crystal & space group & case & method & volume [Å³/atom] & observed \\
\hline
rock-salt tantalum monocarbide & Fm3̄m & - & PBE & 11.2 & volume 11.04 Å³/atom (diffraction) \\
Li5VP2O9 & I4/mcm & -0.5% biaxial strain in the (100) plane & MACE-MPA-0 (machine-learned potential) & 10.3 & - \\
trigonal tellurium & - & - & PBE+D3(BJ) & 32.1 & volume 33.99 Å³/atom (diffraction) \\
ordered Sn₀.₅Ge₀.₅O₂ & P4̄2₁m & - & PBEsol & 10.8 & - \\